Simulation summary

Calculations on the (11-20) surface of LuScO2 in R-3m (8.6 Å film) with DFT (LDA) yield an E_vac − EF of 2.88 eV.
With DFT (r2SCAN), we obtain for the point defect Hf_Y in monoclinic WYN3 in P2_1/m, No. 11 (1 in 8) an a-axis lattice constant of 5.658 Å, a length of lattice vector b of 3.597 Å, a c-axis lattice parameter of 7.855 Å, an avg. dopant–NN distance (6 neighbors) of 2.224 Å and a ΔV/V (per-atom volumes) of -2.255 %.
With r2SCAN+D3(BJ), we obtain for a sheet of orthorhombic SiP2 in Pnma (1 layer) an electron effective mass of 0.26 m₀.
With DFT (r2SCAN), we obtain for the point defect Fe_As (8-fold site) in monoclinic NbAs2 in C2/m, No. 12 (1 in 24) a substitution energy E_sub of 2.65 eV.
Calculations on a neutral Rh vacancy in Mg2NbRh4In in P4/mmm (32-atom cell) with DFT-PBEsol yield a DOS within ~0.4 eV of EF of 0.388 states/eV per atom.
With vdW-DF-C09, we obtain for the point defect K_La in pyrochlore Sn2La2O7 (1 in 8) a cell spin magnetic moment of 1.965 μB and a maximum atom-resolved spin moment of 0.228 μB.
With DFT (r2SCAN), we obtain for the point defect Sn_Ga in hexagonal GaAuTi4C2 in P-6m2, No. 187 (1 in 4) an a-axis lattice constant of 3.074 Å, a c-axis lattice parameter of 13.56 Å, an avg. dopant–NN distance (12 neighbors) of 2.974 Å and a ΔV/V (per-atom volumes) of 1.141 %.
With DFT (r2SCAN), we obtain for a thin (110)-oriented layer of RuTaZr (about 11 Å thick, with Fe for the outermost Ru) an E_vac − EF of 3.92 eV.
With hybrid DFT (HSE06), we obtain for the neutral point defect V_Ca in rhombohedral CuPt3Ca2 in R-3m, No. 166 (24-atom cell) a DOS within ~0.4 eV of EF of 0.365 states/eV per atom.
Calculations on the point defect Mn_Cu in orthorhombic Cu2AgPS4 in Pmn2_1, No. 31 (1 in 8) with HISS yield a computed widest DOS gap near the Fermi level EF of 1.540 eV, a computed energy separation between the highest filled and lowest empty states of 1.540 eV, a cell spin magnetic moment of 4 μB and a maximum atom-resolved spin moment of 4.329 μB.
Calculations on orthorhombic InK3P2 in Ibam, No. 72 with hybrid DFT (HSE06) yield an a-axis lattice constant of 7.715 Å, a length of lattice vector b of 14.51 Å and a c-axis lattice parameter of 6.813 Å. Measurements on it find a = 7.658, b = 14.489 Å (diffraction, on the paper's own axes).
With MACE-MPA-0 (machine-learned potential), we obtain for the neutral point defect Zn_Sn (4-fold site) in tetragonal Sn3ZnRh4Sr2 in P-4m2, No. 115 (30-atom cell, from the pure elements) a formation enthalpy of 0.59 eV.
With DFT (r2SCAN), we obtain for tetragonal ordered Hf0.5Ti0.5C in P4/nmm, No. 129 a DOS within ~0.4 eV of EF of 0.134 states/eV per atom.
With hybrid DFT (HSE06), we obtain for tetragonal Ag2Ta3 in I4/mmm, No. 139 a DOS within ~0.2 eV of EF of 0.475 states/eV per atom.
With r2SCAN+D3(BJ), we obtain for monoclinic NbZrSe2Te2 in C2/m, No. 12 a DOS within ~0.4 eV of EF of 0.400 states/eV per atom.
Calculations on the neutral point defect V_Al (next to 2 As and 2 P) in monoclinic Al2B4PAs5 in Cm, No. 8 (36-atom cell) with DFT (LDA) (remark: doubtful) yield a cell spin magnetic moment of 0.333 μB and a maximum atom-resolved spin moment of 0.036 μB.
With HSEsol+SOC, we obtain for monoclinic ordered PbS0.2Te0.8 in C2/m, No. 12 a computed smallest direct gap of 0.191 eV.
With r2SCAN+rVV10, we obtain for the (110) surface of Nb8Rh in I4/mmm (20.5 Å film) a DOS within ~0.2 eV of EF of 0.870 states/eV per atom.
With DFT (r2SCAN), we obtain for orthorhombic Sr2Ba2LiB3N6 in Fmmm, No. 69 a hole conductivity effective mass (directional harmonic mean) of 0.797 m₀.
With DFT-PBEsol, we obtain for rhombohedral MnPbZnMgO6 in R3, No. 146 a C44 of 69.95 GPa, an ω_max(Γ) of the simulation cell of 613.9 1/cm, a maximum atom-resolved spin moment of 2.671 μB, an E_MCA (positive: easy axis, negative: easy plane) of 0.001 meV atom⁻¹, an E_MCA/V (easy axis positive) of 0.015 MJ/m³ and an element-resolved orbital moment for the most magnetic element of -0.027 μB.
Calculations on tetragonal Cu6Sr2As5 in I4/mmm, No. 139 with DFT (LDA) yield a DOS within ~0.4 eV of EF of 0.310 states/eV per atom.
Calculations on the neutral point defect Ga_Te (next to 6 Ga) in rhombohedral ordered In0.5Ga0.5S0.25Te0.75 in R3m, No. 160 (32-atom cell, from the pure elements) with DFT-PBEsol (remark: doubtful) yield a formation enthalpy of 0.78 eV.
With hybrid DFT (HSE06), we obtain for a neutral Pd-on-Pt antisite (next to 5 Ge, 2 Pd, 2 Pt and 1 Si) in Pd3Pt5Si2Ge6 in Pm (32-atom cell, from the pure elements) (remark: doubtful: it includes the strain energy of another functional's geometry) a formation enthalpy of 0.13 eV.
With optB88-vdW, we obtain for a sheet of WReSe4 an E_vac − EF of 4.43 eV.